Computed values

We ran rigid-ion Morse (force field) on CaIrO3-type iron(III) oxide (under biaxial strain of -2.4% in the (001) plane) and found that its cell volume per atom is 8.7 Å³/atom. Experiment gives unstrained Fe2O3 (R-3c) a volume of 10.06 Å³/atom (diffraction).